Computed values

We ran DFT (PBEsol) on MgZnSe2 [R-3m] and found that its Voigt–Reuss–Hill shear modulus is 35.13 GPa, its E_Hill is 90.80 GPa, its C11 is 123.9 GPa, its C12 is 51.83 GPa and its C13 is 42.90 GPa.
When alpha-Li₂O is calculated with DFT (LDA), the Voigt–Reuss–Hill shear modulus is 79.38 GPa, the E_Hill is 185.9 GPa, the C11 is 229.1 GPa, the C12 is 26.73 GPa, the C44 is 67.44 GPa and the isotropic Poisson ratio (VRH) is 0.171. As measured, Li2O (Fm-3m) has a Young's modulus of 140 GPa (ceramic), a C11 of 202 GPa (300 K, inelastic neutron scattering), a C12 of 21.5 GPa (300 K, inelastic neutron scattering) and a C44 of 59 GPa (300 K, inelastic neutron scattering).
We ran DFT (PBEsol) on OZn (under biaxial strain of +0.5% in the (0001) plane) and found that its Voigt–Reuss–Hill shear modulus is 39.86 GPa, its E_Hill is 109.5 GPa, its C11 is 201.8 GPa, its C12 is 124.1 GPa and its C13 is 109.1 GPa. As measured, unstrained OZn (P63mc) has a shear modulus of 45.6 GPa (polycrystal, 298 K), a Young's modulus of 123 GPa and a C13 of 106.1 GPa (300 K). As measured, unstrained OZn (hexagonal, P63mc) has a C12 of 117.7 GPa. As measured, unstrained OZn (zincite, P63mc) has a C11 of 209.7 GPa (single crystal, 298 K).
When PtCuAl3 [P3m1] is calculated with EAM (force field), the Voigt–Reuss–Hill shear modulus is 12.55 GPa, the E_Hill is 35.93 GPa, the C11 is 108.4 GPa, the C12 is 99.79 GPa, the C13 is 59.99 GPa and the C33 is 130.8 GPa.
We ran DFT (PBEsol) on alpha-GeTe (under biaxial strain of -1.6% in the (0001) plane) and found that its Voigt–Reuss–Hill shear modulus is 36.01 GPa, its E_Hill is 85.82 GPa, its C11 is 113.8 GPa, its C12 is 22.42 GPa and its C13 is 27.22 GPa. Measurements on unstrained GeTe (R3m) find a shear modulus of 23.4 GPa (ultrasonic pulse-echo time of flight) and a Young's modulus of 50.9 GPa (resonant ultrasound spectroscopy at room temperature).
We ran DFT (PBEsol) on YLu3Pt4Sb4 [P-43m] and found that its Voigt–Reuss–Hill shear modulus is 53.95 GPa, its E_Hill is 139.7 GPa, its frequency of the highest optical mode at Γ in the computed cell is 203.0 cm⁻¹, its YPtSb–LuPtSb mixing energy (F-43m endmembers as reference) is 0.706 meV per atom, its isotropic Poisson ratio (VRH) is 0.295 and its polycrystalline longitudinal sound velocity is 4.012 km s⁻¹.
When O3-NaO₂Rh (under biaxial strain of +1% in the (11-20) plane) is calculated with DFT (PBEsol), the Voigt–Reuss–Hill shear modulus is 66.69 GPa, the E_Hill is 169.1 GPa, the ΔE vs. the undeformed cell is 1.483 meV per atom, the average in-plane stress (tensile positive) is 2.411 GPa and the isotropic Poisson ratio (VRH) is 0.268.
When AlAs₂B [P-4m2] is calculated with DFT (PBEsol), the Voigt–Reuss–Hill shear modulus is 61.90 GPa, the E_Hill is 152.8 GPa, the C11 is 186.5 GPa, the C12 is 27.74 GPa and the C13 is 62.72 GPa.
We ran DFT (PBEsol) on AlBN2 [P-4m2] (+3% biaxial strain in the (001) plane) and found that its Voigt–Reuss–Hill shear modulus is 168.6 GPa, its E_Hill is 407.0 GPa, its C11 is 470.4 GPa, its C12 is 42.16 GPa and its C13 is 160.2 GPa.
We ran PET-OMAD-S (machine-learned potential) on ordered Na₀.₅Li₁.₅Te [Pn-3m] and found that its Voigt–Reuss–Hill shear modulus is 9.94 GPa, its E_Hill is 26.58 GPa, its frequency of the highest optical mode at Γ in the computed cell is 322.6 cm⁻¹, its Li₂Te–Na₂Te mixing energy (Fm-3m endmembers as reference) is 44.03 meV per atom, its isotropic Poisson ratio (VRH) is 0.337 and its polycrystalline longitudinal sound velocity is 3.510 km s⁻¹.
When CaF₂ [Fm-3m] is calculated with DFT (PBEsol), the Voigt–Reuss–Hill shear modulus is 42.12 GPa, the E_Hill is 108.9 GPa, the C11 is 166.0 GPa, the C12 is 48.18 GPa and the C44 is 33.56 GPa. Experimentally, it has a shear modulus of 42 GPa (cubic, polycrystal, 293 K), a Young's modulus of 96 GPa, a C11 of 163.57 GPa (single crystal), a C12 of 47 GPa (single crystal, 298 K) and a C44 of 33.7 GPa (cubic, single crystal).
We ran DFT (PBEsol) on AlN₃ScY [P3m1] (under biaxial strain of -1% in the (0001) plane) and found that its Voigt–Reuss–Hill shear modulus is 131.0 GPa, its E_Hill is 326.9 GPa, its C11 is 395.0 GPa, its C12 is 141.8 GPa and its C13 is 104.1 GPa.
When K8SeS3 [Pm-3m] is calculated with DFT (PBEsol), the Voigt–Reuss–Hill shear modulus is 9.73 GPa, the E_Hill is 25.10 GPa, the frequency of the highest optical mode at Γ in the computed cell is 178.8 cm⁻¹, the K₂S–K₂Se mixing energy (Fm-3m endmembers as reference) is 2.371 meV per atom, the isotropic Poisson ratio (VRH) is 0.290 and the polycrystalline longitudinal sound velocity is 4.040 km s⁻¹.
We ran PET-OMat-S (machine-learned potential) on AlCoPtTi [P4mm] and found that its Voigt–Reuss–Hill shear modulus is 47.57 GPa, its E_Hill is 128.9 GPa, its C11 is 176.0 GPa, its C12 is 125.2 GPa, its C13 is 139.1 GPa and its C33 is 180.3 GPa.
We ran PET-OMAD-S (machine-learned potential) on ordered K₀.₇₅Na₁.₂₅S [P-43m] (remark: doubtful: the cell is unstable against strain in DFT) and found that its Voigt–Reuss–Hill shear modulus is 8.57 GPa, its E_Hill is 23.01 GPa, its isotropic Poisson ratio (VRH) is 0.343, its polycrystalline longitudinal sound velocity is 4.393 km s⁻¹, its transverse sound velocity v_t of the polycrystalline aggregate is 2.150 km s⁻¹ and its Debye temperature from elastic wave velocities is 239.9 K.
When ordered ZnS₀.₅Se₀.₅ [P3m1] (under biaxial strain of -0.5% in the (0001) plane) is calculated with DFT (PBEsol), the Voigt–Reuss–Hill shear modulus is 30.68 GPa, the E_Hill is 80.83 GPa, the C11 is 117.2 GPa, the C12 is 56.83 GPa and the C13 is 43.99 GPa.